Simulation summary

Within MACE-MPA-0 (machine-learned potential), LiPt₄PBi₂ in P4/mmm, #123 (remark: without LO-TO splitting) is found to have a highest optical phonon frequency at Γ of 289 1/cm.
Within DFT-PBEsol, rutile HfO₂ (+3% uniaxial strain along [110]) (remark: without LO-TO splitting) is found to have a highest optical phonon frequency at Γ of 777 1/cm. Experimentally, unstrained HfO2 (P21/c) has a highest zone-centre phonon of 773 cm⁻¹ (Raman scattering).
Within PET-OMat-S (machine-learned potential), a 2D slab of InSe (remark: without LO-TO splitting) is found to have a highest optical phonon frequency at Γ of 214 1/cm.
Hf₂ZrSSe₅ in P3m1, #156 (+1.6% biaxial strain in the (0001) plane, other dimensions held) was studied in MACE-MPA-0+D3(BJ) (machine-learned potential) (remark: without LO-TO splitting), where its highest optical phonon frequency at Γ equals 292 1/cm.
Within DFT-PBEsol, AgNO3 in R-3c (remark: without LO-TO splitting) is found to have a highest optical phonon frequency at Γ of 1307 1/cm.
Na₂KTlF₆ in Fm3̄m, #225 was studied in SevenNet-l3i5 (machine-learned potential) (remark: without LO-TO splitting), where its highest optical phonon frequency at Γ equals 486 1/cm.
Within DFT-PBEsol, WMo₇N₈ in P6̄m2, #187 (remark: without LO-TO splitting) is found to have a highest optical phonon frequency at Γ of 627 1/cm.
Within PW91, NaCl-type ZnTe (remark: without LO-TO splitting) is found to have a highest optical phonon frequency at Γ of 60 1/cm. Measurements on ZnTe (zinc blende, F-43m) find a highest zone-centre phonon of 177 cm⁻¹ (single crystal, 300 K, off-resonance Raman).